C19H20O4 (P1): calculated and measured properties

Volume: measured: 9.29 Å³/atom (296 K, diffraction) | calculated: r2SCAN+rVV10 8.56 Å³/atom